DFT results

Formula, Space group, System, Method, Remark, V/N [Å3/atom], observed
CuNiRu, P4mm, -, SevenNet-0 (machine-learned potential), -, 12, -
SnAlNaTeSe3, P1, -, PET-OMat-S (machine-learned potential), -, 33, -
Pb2MgSnSe4, P2/m, +2.25% uniaxial strain along [010], SG4, -, 26, -
Zn5MgSe4Te2, P31m, -, DFT-PBEsol, -, 25, -
Sn2Au2Ca, P21/m, -, DFT-PBEsol, -, 24, -
gadolinium scandate, Pnma, -, DFT-r2SCAN, -, 13, volume 12.47 Å³/atom (diffraction)
IrLa6O12, R-3, "ε_[0001] = +2.4%, uniaxial", DFT-PBEsol, -, 16, -
Re2NbZr, P4/mmm, -, mBEEF, -, 17, -
L12 GaFe3, -, -, LAK, -, 13, volume 12.67 Å³/atom (diffraction)
ZnNaK2F6, I4/m, -, DFT-r2SCAN, doubtful, 14, -
AgSr2LiP2, P-6m2, -, DFT-PBEsol, -, 22, -
TiHf2Se3S3, P1, -, HSE06+D3(BJ), -, 21, -
cassiterite (tin dioxide), -, +3% (100) biaxial strain, DFT-r2SCAN, -, 12, unstrained SnO2 (P42/mnm): volume 11.92 Å³/atom (diffraction)
CuLiPd6Pt4, I4/mmm, -, BEEF-vdW, -, 15, -
rock-salt silver chloride, Fm-3m, -, GFN1-xTB (tight binding), -, 22, volume 21.33 Å³/atom (diffraction)
methane, I-43m, pressure: 1.5 GPa, PBEsol+D3(BJ), -, 7, -
Al2In2P3As, R3m, -1.5% (0001) biaxial strain, PET-OMAD-S (machine-learned potential), -, 23, -
Zn3HgCd2S6, P3m1, +1% (10-10) biaxial strain, DFT-r2SCAN, -, 23, -
Ca2HgO3, R-3m, -, DFT-r2SCAN, -, 16, -
Al2AsSb, P3m1, -1% (0001) biaxial strain, DFT-PBEsol, -, 26, -
Mo2NbTa3, P4/mmm, -, DFT-PBEsol, -, 17, -
V2AlC MAX phase, P63/mmc, -, r2SCAN+D3(BJ)-ATM, -, 12, -
AlCuPdRh, F-43m, -, PET-MAD-S 1.6 (machine-learned potential), -, 13, -
Au3Nb2, Fmmm, -, HISS, -, 17, -